Compound & Symmetry & System & Theory & Remark & Result & experiment \\
\hline
GaAlNP & P$\bar{6}$m2 & - & PET-OMAD-S (machine-learned potential) & - & volume 15 Å^3/atom & - \\
Ba2Ag2CSe & P-6m2 & at 1 GPa & PBE & - & volume 25 Å^3/atom & - \\
VMoC2 & P4/mmm & +0.75% biaxial strain in the (110) plane & PBE & - & (110) out-of-plane strain -0.335 % & - \\
BaEuSi4As4 & P42mc & - & PBE+U & - & E$_{form}$ -0.5 eV atom⁻¹ & - \\
Co$_4$Al$_3$Fe & P4/mmm & P4/mmm-ordered, unlike-pair fraction 33% & EAM (force field) & - & volume 13 Å^3/atom & - \\
IF3 & Cmc21 & - & rev-vdW-DF2 & doubtful & a-axis lattice constant 5.308 Å; length of lattice vector b 7.844 Å & - \\
GaTaC$_2$ & P6$_3$mc & - & PBEsol & - & volume 13 Å^3/atom & - \\
Mg$_2$CdZnO$_4$ & Pm & biaxial ε$_∥$ = -0.8%, (001) plane & PBEsol & doubtful & low-frequency dielectric constant 8 & - \\
Mg$_5$CuO$_6$ & C2/m & - & PBE & - & mean distance between the copper site and the 6 closest atoms 2.167 Å & - \\
NiZnO2 & P1 & - & HSE06 & - & calculated energy gap 2.3 eV & - \\
Ga$_4$AlAs$_4$Sb & Imm2 & uniaxial strain ε = -3.6% along [001] & PET-MAD-S 1.6 (machine-learned potential) & - & volume 24 Å^3/atom & - \\
CoNi2TeO6 & R3 & +4.5% shear strain between [11-20] and [0001] & PBEsol & doubtful & near-Fermi-level density of states (DOS, window half-width ≈ 0.2 eV) 0.574 states/eV per atom; spin polarization around the Fermi energy -97.76 % & - \\
EuV6Sn6 & P6/mmm & - & PBE+U & - & E$_{form}$ -0.1 eV atom⁻¹ & - \\
Na$_2$KTe$_3$ & P$\bar{6}$2m & - & PBE & - & volume 36 Å^3/atom & - \\
Ge$_5$C$_3$ & P3m1 & - & GFN1-xTB (tight binding) & - & elastic constant C$_{44}$ 2.46 GPa & - \\
TiW & Cmmm & biaxial ε$_∥$ = +2%, (001) plane & PBEsol & - & lowest optical phonon frequency at Γ (imaginary shown as negative) 152.0 cm-1 & - \\
ReW$_3$S$_5$Se$_3$ & P3m1, no. 156 & - & r2SCAN & - & near-Fermi-level density of states (DOS, window half-width ≈ 0.4 eV) 0.240 states/eV per atom & - \\
Sb$_3$As & R$\bar{3}$m & biaxial ε$_∥$ = +1.5%, (0001) plane & PBE & - & ΔE vs. the undeformed cell 3.821 meV atom⁻¹; avg. in-plane stress (+ = tension) 1.373 GPa & - \\
L12 trinickel aluminide & - & - & EAM (force field) & - & bulk elastic modulus 114 GPa & bulk modulus = 179 GPa (from single-crystal elastic moduli) \\
PdRuOs$_4$ & Cmme & - & PBE & - & calculated density 18.03 g cm⁻³; ⟨d$_{NN}$⟩ 2.664 Å; a-axis lattice constant 2.744 Å; length of lattice vector b 4.619 Å; lattice parameter c 28.15 Å; mean distance between the osmium site and the 14 closest atoms 2.868 Å & - \\
HfTiO4 & P4/mmm & - & revPBE & - & calculated E$_g$^dir 1.452 eV & - \\
CoPd$_2$Ni & P4/mmm & biaxial ε$_∥$ = -1.5%, (110) plane & EAM (force field) & - & volume 13 Å^3/atom & - \\
Zn$_2$InSc$_3$O$_8$ & R$\bar{3}$m & - & MACE-MPA-0 (machine-learned potential) & - & E$_{form}$ -2.7 eV atom⁻¹ & - \\
ZrSi$_2$O$_6$ & C222 & - & PBE & - & volume 17 Å^3/atom & - \\
SmB3O6 & C2/c & - & PBEsol & - & maximum spin magnetic moment on a single atom 4.981 μ_B & - \\
Ga$_2$AlSb$_3$ & P6$_3$mc & - & PBE+D3(BJ) & - & calculated energy gap 0.2 eV & - \\
Y$_4$MgZnSe$_8$ & F$\bar{4}$3m & at 0.5 GPa & MACE-MPA-0 (machine-learned potential) & - & volume 28 Å^3/atom & - \\
ZrO2 & P42/nmc & - & PBE & - & volume 12 Å^3/atom & volume = 11.16 Å³/atom (diffraction) \\
PbSn4Te5 & I4/mmm & +1% uniaxial strain along [100] & PBE & - & volume 34 Å^3/atom & - \\
Ta$_4$MoWCo$_2$ & P4/mmm & - & PBEsol & - & magnetization M 0.2 μB/atom & - \\
Sn$_2$SSe & - & two-dimensional (2D) nanosheet & PBEsol & - & ⟨d$_{NN}$⟩ 2.628 Å; distance between the outermost atomic planes 2.755 Å; a-axis lattice constant 4.134 Å; length of lattice vector b 4.229 Å; mean distance between the tin site and the 3 closest atoms 2.757 Å & - \\
NiAl$_5$ & R$\bar{3}$c & - & BLYP & - & near-Fermi-level density of states (DOS, window half-width ≈ 0.4 eV) 0.475 states/eV per atom & - \\